{"compound": "Hf2BAs", "space_group": "P63/mmc", "method": "r2SCAN meta-GGA", "volume per atom [Å^3/atom]": 16.8}
{"compound": "ordered BeSn0.5Ge0.5P2", "space_group": "I-4", "method": "AMSET without the carriers' screening of phonons (r2SCAN's bands fitted to HSE06's, with spin-orbit coupling)", "POP share of the total electron scattering rate at 900 K (pure crystal) [%]": 90, "ratio of the maximum n-type power factor along the best axis to the worst-axis power factor at the same carrier concentration (AMSET, 900 K)": 1.3, "maximum n-type power factor along the best axis at 900 K (AMSET) [μW/(cm K²)]": 74.0, "σ (AMSET, n_e = 10¹⁹ cm⁻³, T = 900 K) [S/cm]": 66, "μ_n from AMSET at 900 K and 10¹⁹ electrons/cm³ [cm2/V·s]": 41}
{"compound": "wurtzite MgTe", "space_group": "P63mc", "method": "r2SCAN+rVV10", "aa component of the lattice thermal conductivity tensor at room temperature (BTE with r2SCAN force constants) [W/(m·K)]": 12.61, "κ_lat,b (300 K, BTE, r2SCAN) [W/(m·K)]": 12.61, "lattice thermal conductivity along the c axis at room temperature (BTE, r2SCAN) [W/(m·K)]": 15.24, "phonon mean free path at 50% cumulative lattice thermal conductivity at room temperature (BTE, r2SCAN) [nm]": 107.3, "average lattice thermal conductivity κ_L at room temperature without isotope scattering (Boltzmann transport equation, r2SCAN) [W/(m·K)]": 14.07, "τ_4ph⁻¹/τ_tot⁻¹ for heat-carrying modes (r2SCAN-BTE, T = 300 K) [%]": 21.0}
{"compound": "ScMnFeAl", "space_group": "F-43m", "method": "r2SCAN meta-GGA", "modulus of elasticity in shear [GPa]": 78, "Young's modulus (Y) [GPa]": 185}
{"compound": "Y5SbTe4", "space_group": "I4/mmm", "method": "r2SCAN meta-GGA", "modulus of elasticity in shear [GPa]": 26, "Young's modulus (Y) [GPa]": 68}
{"compound": "Bi2HgO4", "space_group": "C2/m", "method": "a fit to the RPA's screening (on r2SCAN's bands)", "inverse screening length [Å⁻¹]": 1.31}
{"compound": "Mg2VO3", "space_group": "P-3m1", "system": "temperature: 300", "method": "Boltzmann equation in PET-OMat, on a structure that the potential relaxed and DFT didn't", "directionally averaged lattice contribution to the thermal conductivity at room temperature (MLFF + BTE) [W/(m·K)]": 20.74, "κ_L along the highest-κ_L direction (BTE, MLIP, 300 K) [W/(m·K)]": 22.22, "smallest principal value of the MLIP-based BTE lattice thermal conductivity tensor at room temperature [W/(m·K)]": 17.78, "κ_ph anisotropy ratio (max/min, 300 K, MLFF + BTE)": 1.25, "average lattice thermal conductivity without isotope scattering at room temperature from the Boltzmann transport equation with a machine-learned interatomic potential [W/(m·K)]": 21.79, "average phonon linewidth-to-frequency ratio at room temperature from the Boltzmann transport equation with a machine-learned interatomic potential [%]": 0.99}
{"compound": "Ac2CuO4", "space_group": "P4/nmm", "method": "r2SCAN+U", "maximum atomic magnetic moment μ_max [Bohr magnetons]": 0.59, "spontaneous magnetization [T]": 0.00, "energy change from FM to the most stable non-FM ordering [meV per magnetic atom]": -159}
{"compound": "Ba4Hf3TaO12", "space_group": "Im-3m", "method": "r2SCAN, from the Fermi surface", "mean plasma energy ħω_p [eV]": 2.55}
{"compound": "Pa2Ni2In", "space_group": "P4/mbm", "method": "r2SCAN meta-GGA", "ρ_calc [g/cc]": 11.84, "energy above the convex hull of competing phases [meV per atom]": -90, "cohesive energy (E_coh) [eV atom⁻¹]": 5.30, "DOS at the Fermi level [per eV per atom]": 0.57}
{"compound": "PaCoSn", "space_group": "F-43m", "method": "r2SCAN meta-GGA", "net magnetization [μB per atom]": 0.00}
{"compound": "Pr2ZnNiO6", "space_group": "P21/c", "method": "r2SCAN meta-GGA", "K_0 [GPa]": 162}
{"compound": "ordered In1.2Ga0.8Te5", "space_group": "C2/m", "method": "r2SCAN+rVV10", "K_0 [GPa]": 20}
{"compound": "Sc20Zr7N26", "space_group": "R3m", "method": "DFT (PBEsol)", "volume per atom [Å^3/atom]": 11.5}
{"compound": "(010)-oriented RbBePO4 surface", "space_group": "Pna21", "method": "r2SCAN meta-GGA", "specific surface energy [J/m^2]": 0.58}
{"compound": "LaNbO4", "space_group": "I41/a", "method": "r2SCAN meta-GGA", "static ε_r": 16.7, "expt.": "LaNbO4 (phase not stated): static permittivity 19.3 (ceramic, sintered at 1250 C)"}
{"compound": "Ca5Sn2Ge2Te3", "space_group": "P4/mmm", "method": "r2SCAN meta-GGA", "volume per atom [Å^3/atom]": 29.1}
{"compound": "Na5Mn2GaF12", "space_group": "P-1", "method": "r2SCAN+U, with HSE06's ε∞", "static ε_r": 9.5}
{"compound": "ordered SiTe0.5S1.5", "space_group": "P21/c", "method": "r2SCAN+rVV10", "r2SCAN-BTE phonon thermal conductivity at room temperature, maximised over all directions [W/(m·K)]": 4.44}
{"compound": "(110)-oriented RhPS surface", "space_group": "P213", "method": "r2SCAN+rVV10", "specific surface energy [J/m^2]": 2.10}
{"compound": "Ti4TaN5", "space_group": "I4/m", "system": "(310) surface", "method": "r2SCAN meta-GGA", "specific surface energy [J/m^2]": 1.47}
{"compound": "ScAlBr6", "space_group": "R3", "method": "r2SCAN+rVV10", "ΔH_f [eV atom⁻¹]": -1.59}
{"compound": "La5W2O12", "space_group": "C2/m", "method": "r2SCAN+U with independent particles and r2SCAN+U's gap", "IPA optical dielectric constant": 5.20, "abs. coeff. (589 nm) [per μm]": 1.02, "theoretical maximum solar cell efficiency for a film 30 nm thick [%]": 3.3}
{"compound": "(110)-oriented CaIn4Te3 surface", "space_group": "I4/mcm", "method": "r2SCAN meta-GGA", "specific surface energy [J/m^2]": 0.22}
{"compound": "antiperovskite Mn3NiN", "space_group": "Pm-3m", "method": "r2SCAN meta-GGA", "volume per atom [Å^3/atom]": 11.7, "expt.": "volume 11.74 Å³/atom (diffraction)"}
{"compound": "ScVB4", "space_group": "P6/mmm", "method": "r2SCAN meta-GGA", "ρ_calc [g/cc]": 4.39, "energy above the convex hull of competing phases [meV per atom]": -32, "cohesive energy (E_coh) [eV atom⁻¹]": 6.46, "DOS at the Fermi level [per eV per atom]": 0.21}
{"compound": "TlPb2InSe4", "space_group": "Cmmm", "method": "r2SCAN meta-GGA", "remark": "without LO-TO splitting", "top zone-centre optical mode [1/cm]": 157}
{"compound": "ordered Mg0.5Cd0.5P2", "space_group": "Pc", "method": "r2SCAN+rVV10", "net magnetization [μB per atom]": 0.00}
{"compound": "Y4NiAu3", "space_group": "Pmm2", "method": "r2SCAN meta-GGA", "volume per atom [Å^3/atom]": 22.9}
{"compound": "CaGa2Si2As2", "space_group": "P-3m1", "method": "HSE06, with r2SCAN's spin-orbit correction", "calculated absorber energy bandgap (E_g) in the photodiode [eV]": 0.83}
{"compound": "ZrTeSe2", "space_group": "Pnma", "method": "r2SCAN+rVV10", "net magnetization [μB per atom]": 0.00}
{"compound": "Ba2SnWO6", "space_group": "R3", "method": "r2SCAN meta-GGA", "calculated band gap [eV]": 1.90}